* Mn6As2Se3 [R3m]: r2SCAN+rVV10 V/N 19.0 Å^3/atom
* Be₂NaRb₃F₈ [No. 164]: DFT-PBE V/N 16.1 Å^3/atom; vs lab value: volume 15.75 Å³/atom (diffraction)